DFT results

crystal, space group, method, volume [Å³ per atom], measured
Hf2WPd, P4/mmm, r2SCAN, 18, -
Na2UO4, Pccn, r2SCAN, 15, volume = 14.49 Å³/atom (diffraction)
SrRh2Ge2, I4/mmm, r2SCAN, 19, -
Ra2CeIrO6, Fm-3m, r2SCAN, 15, -
Ni12ZnIn3, P4/mmm, r2SCAN, 12, -
Ir2ZnSn, I4/mmm, r2SCAN, 15, -
La3FeGa3Ge2, P-62m, r2SCAN, 22, -
Nb2WFe, P4/mmm, r2SCAN, 16, -